DFT results

According to PBE+D3(BJ), a 2D form of alpha-TiCl3 (layer count 2) has a density of states N(E) averaged over approximately EF ± 0.2 eV of 0.675 states/eV per atom, a spin polarisation in the vicinity of the Fermi level of 99.98 % and a largest atomic spin magnetic moment of 0.835 μ_B.
At the r2SCAN+D3(BJ) level, TiS3 (P21/m) shows a lattice constant a of 4.974 Å, a length of lattice vector b of 3.400 Å, a length of lattice vector c of 8.767 Å and a lattice parameter β (conventional cell) of 97.36 degrees. In the lab, it shows a = 4.973, b = 3.405, c = 8.815 Å (powder XRD at room temperature, on the paper's own axes).
At the MACE-MPA-0 (machine-learned potential) level, a neutral interstitial O atom (O(i)) in rock-salt InTe (32-site supercell, μ_In at the In-rich limit) shows a formation energy E_f of -0.98 eV.
At the SevenNet-l3i5 (machine-learned potential) level, a neutral S vacancy defect (Vac(S)) in molybdenite (MoS2) (P6_3/mmc) (24-site supercell, μ_S at the S-rich limit) (remark: doubtful: it includes the strain energy of another functional's geometry) shows a formation energy E_f of 2.60 eV.
According to MACE-MPA-0 (machine-learned potential), monoclinic NaCuO2(100) (C2/m) (d_slab = 8.6 Å) has a surface formation energy of 0.25 J/m^2.
At the HSE06@PBE level, a 2D form of trigonal MoSeTe (P-3m1) (layer count 2) shows an EA of 4.05 eV.
According to PBE+D3(BJ), a 2D form of trigonal SiSSe (P3m1) (layer count 2) has a mean nearest-neighbour distance of 2.373 Å, a thickness d from the bottommost to the topmost atom of 8.651 Å and an average interlayer spacing of 5.890 Å.
At the PBE level, In substituting for Si (In(Si)) (site 4 of 4) in monoclinic Ni3PdSi4 (Pm) (12.5% In substitution) shows a density of states N(E) averaged over approximately EF ± 0.4 eV of 0.308 states/eV per atom.
At the vdW-DF level, a 2D form of SiGe3H (H → Cl in the outermost H layer) shows a theoretical electronic band gap of 0.41 eV.
According to PBE, trigonal La3Ti2AlO9 (P-3m1) has a density of states N(E) averaged over approximately EF ± 0.4 eV of 0.389 states/eV per atom, a spin polarisation in the vicinity of the Fermi level of 12.66 % and a largest atomic spin magnetic moment of 0.328 μ_B.
At the PBEsol level, CsCl-type YAu shows a density of states N(E) averaged over approximately EF ± 0.4 eV of 0.673 states/eV per atom.
According to HSE06@PBE, a neutral O vacancy defect (Vac(O)) (4-fold site) in m-HfO2 (supercell size: 24 atoms) has a theoretical widest band gap in the vicinity of the Fermi level of 3.007 eV and a theoretical E_LUMO − E_HOMO of 2.312 eV. Experiment gives undoped HfO2 (monoclinic, P21/c) a band gap of 6.0 eV (approximate).
At the PBE level, cubic VNiSi(110) (F-43m) (d_slab = 7.8 Å) shows an EA of 4.77 eV.
At the PBE level, a film, in (11-20) orientation, of AlCu (around 8 Å thick, {110} surface in the parent cubic setting, substitutional Rh on the outermost Cu sites) (remark: doubtful) shows a density of states N(E) averaged over approximately EF ± 0.2 eV of 0.419 states/eV per atom.
At the WC level, rhombohedral Sb (R-3m) shows a density of states N(E) averaged over approximately EF ± 0.4 eV of 0.181 states/eV per atom.
According to PBEsol, SnPbAl4O8 (Pm) has an average distance d_avg from Pb to the 3 nearest atoms of 2.422 Å and an average distance d_avg from Sn to the 3 nearest atoms of 2.188 Å.